{"compound": "CsAg5Te3", "space_group": "P42/mnm", "method": "r2SCAN-L", "volume per atom [Å^3/atom]": 28.4, "measured": "volume = 27.51 Å³/atom (diffraction)"}
{"compound": "Ba2ZnV2O8", "space_group": "P21/c", "method": "r2SCAN", "volume per atom [Å^3/atom]": 15.4, "measured": "volume = 15.12 Å³/atom (diffraction)"}
{"compound": "diamond cubic Si", "space_group": "Fd-3m", "method": "HSE06", "volume per atom [Å^3/atom]": 20.1, "measured": "volume = 20.02 Å³/atom (298 K, diffraction)"}
{"compound": "Eu2ZnGe2OS6", "space_group": "P-421m", "method": "vdW-DF3-opt2", "volume per atom [Å^3/atom]": 22.1}
{"compound": "K2SiO3 (potassium metasilicate)", "space_group": "P21/c", "method": "optB86b-vdW", "volume per atom [Å^3/atom]": 16.6, "measured": "volume = 16.80 Å³/atom (diffraction)"}
{"compound": "perovskite yttrium orthoferrite", "method": "rVV10", "volume per atom [Å^3/atom]": 11.5, "measured": "volume = 11.19 Å³/atom (diffraction)"}
{"compound": "CrB-type NbB", "space_group": "Cmcm", "method": "revPBE+D3", "volume per atom [Å^3/atom]": 11.0, "measured": "volume = 11.39 Å³/atom (diffraction)"}
{"compound": "Mn2SiO4", "space_group": "Pnma", "method": "revTPSS", "volume per atom [Å^3/atom]": 11.5, "measured": "volume = 11.62 Å³/atom (diffraction)"}
{"compound": "PrNi5", "space_group": "P6/mmm", "method": "MS2", "volume per atom [Å^3/atom]": 13.6, "measured": "volume = 14.12 Å³/atom (diffraction)"}
{"compound": "rhombohedral trinickel disulfide", "method": "PBEsol", "volume per atom [Å^3/atom]": 12.8, "measured": "volume = 13.50 Å³/atom (diffraction)"}
{"compound": "PtHg2", "space_group": "P4/mmm", "method": "BEEF-vdW", "volume per atom [Å^3/atom]": 24.1, "measured": "volume = 21.33 Å³/atom (diffraction)"}
{"compound": "K3SbS4 (potassium thioantimonate)", "space_group": "Cmc21", "method": "revPBE", "volume per atom [Å^3/atom]": 33.2, "measured": "volume = 29.12 Å³/atom (diffraction)"}
{"compound": "vanadium aluminum carbide MAX phase", "space_group": "P63/mmc", "method": "revPBE", "volume per atom [Å^3/atom]": 12.2}
{"compound": "Tl2BiP2S7", "space_group": "C2/c", "method": "B3LYP", "remark": "it relaxed far from the starting structure", "volume per atom [Å^3/atom]": 30.8, "measured": "volume = 25.30 Å³/atom (175 K, diffraction)"}
{"compound": "Co2TiSi", "space_group": "Fm-3m", "method": "revTPSS", "volume per atom [Å^3/atom]": 11.5}
{"compound": "rock-salt lead selenide", "space_group": "Fm-3m", "method": "rVV10", "volume per atom [Å^3/atom]": 30.5, "measured": "volume = 28.67 Å³/atom (298 K, diffraction)"}